{"formula": "Ga2BAl3N6", "sg": "P31m, no. 157", "case": "+1% biaxial strain in the (0001) plane", "xc": "PBEsol", "lattice constant a [Å]": 5.330, "lattice constant c [Å]": 4.874, "density [g/cm³]": 4.366, "mean distance to the nearest neighbour [Å]": 1.779, "shortest distance from Ga to its first shell of neighbours [Å]": 1.950, "longest distance from Ga to its first shell of neighbours [Å]": 1.993}
{"formula": "CdPbTe2", "sg": "C2/m, no. 12", "case": "-1% biaxial strain in the (001) plane", "xc": "HSE06", "calculated smallest direct gap [eV]": 0.910}
{"formula": "ordered Ga0.5Al0.5As", "sg": "Pmn21, no. 31", "xc": "HSE06@PBE", "calculated smallest direct gap [eV]": 1.959}
{"formula": "AlInTi4O2", "sg": "P-6m2, no. 187", "case": "+1.6% biaxial strain in the (10-10) plane", "xc": "PBE", "volume [Å³ per atom]": 14.1}
{"formula": "Zr4Al2CN", "sg": "P-3m1", "xc": "PET-OMAD-S (machine-learned potential)", "volume [Å³ per atom]": 16.5}
{"formula": "SrBaF2Br2", "sg": "R-3m, no. 166", "case": "on the lattice of BaSrF2Cl2", "xc": "PBEsol", "remark": "doubtful", "hole mass (harmonic mean over directions) [m_e]": 2.946}
{"formula": "Al4Cu", "sg": "Ccce, no. 68", "case": "at 7.5 GPa", "xc": "r2SCAN", "density of states within about 0.2 eV of the Fermi level [states/eV per atom]": 0.282}
{"formula": "PdLiSi2", "sg": "Cmcm, no. 63", "case": "on the lattice of LiNiSi2", "xc": "PBE", "density of states within about 0.2 eV of the Fermi level [states/eV per atom]": 0.357}
{"formula": "Ga3P2Sb", "sg": "I-4m2", "xc": "PET-OMAD-S (machine-learned potential)", "shear modulus (Hill average) [GPa]": 35.85, "Young's modulus (Hill average) [GPa]": 90.98, "elastic constant C11 [GPa]": 119.6, "elastic constant C12 [GPa]": 28.00, "elastic constant C13 [GPa]": 48.77, "elastic constant C33 [GPa]": 99.78}
{"formula": "ordered Si2.5Ge0.5N4", "sg": "Pm, no. 6", "case": "+1% biaxial strain in the (001) plane", "xc": "PBE0@PBE", "calculated smallest direct gap [eV]": 6.259}
{"formula": "RbO4Cl", "sg": "F-43m", "case": "+1.2% biaxial strain in the (001) plane", "xc": "PBE", "energy relative to the unstrained cell [meV/atom]": 0.191, "mean in-plane stress, positive in tension [GPa]": 0.228}
{"formula": "BiZn2", "sg": "I41/amd, no. 141", "xc": "LDA", "density of states within about 0.2 eV of the Fermi level [states/eV per atom]": 0.436}
{"formula": "Pb2InN", "sg": "P63/mmc, no. 194", "xc": "PBE", "volume [Å³ per atom]": 24.1}
{"formula": "ordered Hf0.4Zr0.6O2", "sg": "I4/mmm, no. 139", "xc": "PBE", "mean electron mass [electron masses]": 0.87}
{"formula": "CaBaNI", "sg": "Pmm2, no. 25", "case": "at 2 GPa", "xc": "PBEsol", "lattice constant a [Å]": 3.864, "lattice constant b [Å]": 4.083, "lattice constant c [Å]": 7.758, "density [g/cm³]": 4.319, "mean distance to the nearest neighbour [Å]": 2.533, "shortest distance from N to its first shell of neighbours [Å]": 2.276}
{"formula": "wurtzite GaN", "sg": "P63mc", "xc": "PET-MAD-S 1.6 (machine-learned potential)", "elastic constant C44 [GPa]": 93.66, "Poisson's ratio (Hill average)": 0.257, "Vickers hardness (empirical estimate) [GPa]": 16.53, "longitudinal speed of sound in a polycrystal [km/s]": 7.398, "transverse speed of sound in a polycrystal [km/s]": 4.231, "elastic Debye temperature [K]": 622.4, "observed": "C44 105 GPa (wurtzite, single crystal, bulk), Poisson's ratio 0.18 (single crystal, 298 K), microindentation hardness 10.2 GPa (wurtzite), longitudinal speed of sound 8 km/s (wurtzite), transverse speed of sound 4.44 km/s (from the single-crystal elastic constants), Debye temperature 600 K (298 K)"}
{"formula": "MoPtSe2Te2", "sg": "P3m1, no. 156", "xc": "rev-vdW-DF2", "energy of formation [eV per atom]": -0.18}
{"formula": "GaIn2PAs2", "sg": "P3m1, no. 156", "case": "+2% uniaxial strain along [0001]", "xc": "r2SCAN", "volume [Å³ per atom]": 26.0}
{"formula": "Cd13Fe", "sg": "C2/m, no. 12", "case": "+1.5% uniaxial strain along [010]", "xc": "PBEsol", "remark": "doubtful", "energy relative to the unstrained cell [meV/atom]": 0.376}
{"formula": "MgGeSi", "sg": "R3m, no. 160", "xc": "PBEsol", "volume [Å³ per atom]": 19.9}
{"formula": "Pd5Ba", "sg": "P6/mmm, no. 191", "case": "+6.75% shear strain between [11-20] and [1-100]", "xc": "LDA", "mean distance to the nearest neighbour [Å]": 2.711, "shortest distance from Pd to its first shell of neighbours [Å]": 2.625, "longest distance from Pd to its first shell of neighbours [Å]": 2.797}
{"formula": "Co2Nb", "sg": "Fd-3m, no. 227", "xc": "r2SCAN", "density of states within about 0.2 eV of the Fermi level [states/eV per atom]": 1.442}
{"formula": "CoAgAl2", "sg": "P4/mmm", "xc": "PBEsol", "longitudinal speed of sound in a polycrystal [km/s]": 5.763, "transverse speed of sound in a polycrystal [km/s]": 3.088, "elastic Debye temperature [K]": 430.0}
{"formula": "Cd3SSe2", "sg": "R3, no. 146", "case": "+1% biaxial strain in the (0001) plane", "xc": "Stillinger-Weber (force field)", "energy relative to the unstrained cell [meV/atom]": 2.030, "mean in-plane stress, positive in tension [GPa]": 1.190}